Calculated properties

WNbC2 (space group Pmm2); DFT (PBEsol); formation enthalpy: -0.21 eV per atom
Nb$_{3}$AsP$_{2}$ (space group #187); DFT (r2SCAN); formation enthalpy: -1.00 eV per atom
CoNiCuGa2 (space group P3m1); DFT (r2SCAN); formation enthalpy: -0.09 eV per atom
Ca$_{2}$CdTeO$_{6}$ (space group #146); DFT (LDA) (remark: doubtful: it includes the strain energy of another functional's geometry); formation enthalpy: -2.33 eV per atom
CaFe2SiP (space group I4mm); DFT (LDA) (remark: doubtful: it includes the strain energy of another functional's geometry); formation enthalpy: -0.85 eV per atom
Tl$_{2}$SnZn$_{2}$Te$_{4}$ (space group #12); DFT (PBEsol); formation enthalpy: -0.28 eV per atom
BaZn$_{2}$Sn$_{3}$ (space group #191); optB88-vdW; formation enthalpy: -0.24 eV per atom
InGa$_{3}$P$_{3}$Bi (space group #160); r2SCAN+SOC (remark: doubtful: it includes the strain energy of another functional's geometry); formation enthalpy: -0.24 eV per atom
CaCd$_{2}$ZnO$_{4}$ (space group #74); DFT (LDA) (remark: doubtful: it includes the strain energy of another functional's geometry); formation enthalpy: -1.74 eV per atom
sodium sulfide (space group #136); DFT (r2SCAN); formation enthalpy: -1.18 eV per atom; vs expt.: Na2S (Fm-3m): formation enthalpy = -365 kJ/mol (298 K, thermochemical tables)
CaMn$_{2}$Bi$_{2}$ (space group #164); DFT (r2SCAN) (remark: not the ground state); formation enthalpy: -0.35 eV per atom
In$_{2}$Ga$_{4}$PAs$_{5}$ (space group #156); DFT (r2SCAN); formation enthalpy: -0.40 eV per atom
CaMgAsH (space group #129); PET-OMAD-S (machine-learned potential); formation enthalpy: -0.79 eV per atom
Ti$_{5}$TaIr$_{2}$ (space group #115); DFT (LDA) (remark: doubtful: it includes the strain energy of another functional's geometry); formation enthalpy: -0.58 eV per atom
AgYSn2 (space group P4/mmm); r2SCAN-L; formation enthalpy: -0.40 eV per atom
Zr4CoAg (space group P4/mmm); WC (remark: doubtful: it includes the strain energy of another functional's geometry); formation enthalpy: -0.14 eV per atom